Computed values

We ran the study of adsorption in HSE06 (starting from r2SCAN's structures) on the Cu2PS4 (101) surface [I-42m] and found that its hybrid-DFT (HSE06) adsorption energy for *H is -0.72 eV, its hybrid-DFT (HSE06) adsorption energy for *S is 0.84 eV and its ΔΔE_ads(H − S) from HSE06 hybrid DFT is -1.55 eV.

We ran r²SCAN on hP12-WB2 and found that its density ρ is 12.45 g cm⁻³, its crystal binding energy relative to isolated atoms is 7.12 eV atom⁻¹ and its total DOS at the Fermi energy is 0.25 per eV per atom. Experimentally, WB2 (hexagonal) has a density of 12.75 g/cm³.

When YCu6Al6 [Immm] is calculated with r²SCAN, the G-modulus is 85 GPa and the modulus of elasticity is 208 GPa.

When PtSn15Te16 [Im-3m] is calculated with HSE, the computed band gap is 0.0 eV.

When LaYCu3 [Cmcm] is calculated with r²SCAN, the density ρ is 6.60 g cm⁻³, the energy above the lowest-energy combination of other phases is 13 meV/atom, the crystal binding energy relative to isolated atoms is 4.15 eV atom⁻¹ and the total DOS at the Fermi energy is 0.70 per eV per atom.

We ran a hybrid's calculation of manganese's light (HSE06 ΔSCF on r2SCAN+U's structure, scaled to measurement) on Ca3Zn3Te2O12 garnet and found that its Mn²⁺ photoluminescence (PL) energy is 2.216 eV.

We ran the study of adsorption in HSE06+D4 (starting from r2SCAN+rVV10's structures) on the (001) surface of Ca2Ge [Pnma] and found that its E_ads(S) from HSE06+D4 is -2.45 eV.

When Ag2MgSiS4 [Pc] is calculated with r2SCAN, averaged at 300 K, over all directions, the mean hole effective mass mh* is 1.85 mₑ.

When Ag16Cd7TiSi8O32 [P1] is calculated with r²SCAN, the computed band gap is 0.6 eV.

When Cu2SiTe3 [Cc] is calculated with the study of doping limits (r2SCAN, against HSE06's band edges), the n-type doping limit below the CBM is 0.514 eV and the E_pin(p-type) − E_VBM is -0.70 eV.

When Tl16Hg7MoTe16 [Cm] is calculated with r2SCAN+rVV10, the maximum on-site magnetic moment is 2.52 μB, the spontaneous magnetization is 0.00 T and the energy of the lowest non-ferromagnetic order relative to the ferromagnetic state is -9 meV per magnetic atom.

When AgCdInSe3 [Cm] is calculated with r2SCAN+rVV10, the density ρ is 5.67 g cm⁻³, the energy above the lowest-energy combination of other phases is 14 meV/atom and the crystal binding energy relative to isolated atoms is 3.10 eV atom⁻¹.

We ran the study of doping limits (r2SCAN+rVV10, against HSE06's band edges) on Y2TeSe2 [Pnma] and found that its E_pin(p-type) − E_VBM is 0.11 eV and its n-type doping limit below the CBM is -1.118 eV.

We ran r2SCAN+rVV10 on the SnC6P2H18Cl4 (011) surface [P21/c] and found that its surface formation energy is 0.1 J m-2.

When the YSc2Mg2 (151) surface [Cmcm] is calculated with r²SCAN, the work function Φ is 3.6 eV.

We ran r²SCAN on Tm3Ni6Si2 [Im-3m] and found that its G-modulus is 80 GPa and its modulus of elasticity is 201 GPa.

We ran r2SCAN0 on Ba9Ca17MnO27 [P3m1] and found that its computed band gap is 4.1 eV.

When Ag2S2O7 [P-1] is calculated with r2SCAN+rVV10, the computed band gap is 3.0 eV.

When the V20FeSi4C7 (131) surface [Cmm2] is calculated with r²SCAN, the surface formation energy is 2.9 J m-2.

When the Hf3TiN2 (010) surface [Amm2] (slab: large) is calculated with r²SCAN, the F adsorption energy (r2SCAN) is -3.673 eV.

We ran r²SCAN on CoAl6Sn2 [P-62m] and found that its K0 is 77 GPa.

We ran HSE on Cd3ZnTe4 [I-42m] and found that its computed Eg (direct) is 1.64 eV.

We ran r2SCANh on Fe2GeO5 [P-1] (elements: metals) and found that its lowest antisite pair formation energy is 0.53 eV.

We ran r²SCAN on Ca2Nb2O7 [Fd-3m] and found that its position of the hole polaron level relative to the valence band edge is 1.17 eV and its self-trapped hole (STH) binding energy is 0.424 eV.

When the Y2ZrCo2 (001) surface [Immm] is calculated with RPBE, the hydrogen adsorption energy calculated with the RPBE functional is -0.73 eV.

When Rh18Zn10AlB8 [P4/mbm] is calculated with r²SCAN, the K0 is 217 GPa.

When a dilute O solute in TiVC2 [R-3m] is calculated with r²SCAN, the E_sol(O_C) is -3.89 eV, the ΔH_sol(O on C site) at saturation is 0.47 eV and the relaxation volume of O on the C site is 1.2 Å3.

We ran r2SCAN+U, scaled to measurement on MgSb2O6 [P-31m] and found that its r²SCAN+U emission energy Eem of Mn²⁺ is 2.11 eV.

We ran the study of a defect (r2SCAN+rVV10, against HSE06's band edges) on a Fe_Sb center in Sb2Te3 [R-3m] and found that its defect formation energy (DFE) with EF at the center of the band gap, under defect-favoring growth conditions is 0.22 eV and its defect formation energy E_f (most stable site, EF at mid-gap, growth conditions favoring the defect) is 0.22 eV.

We ran r²SCAN on the PbMg7Sc16O32 (100) surface [P-43m] (remark: may be polar) and found that its surface formation energy is 1.7 J m-2.

We ran r²SCAN on the (30-2) surface of Sc2Zr3Ge4 [P21/c] and found that its work function Φ is 3.7 eV.

When GdCl3 [Cmcm] is calculated with HSE, the computed band gap is 4.7 eV.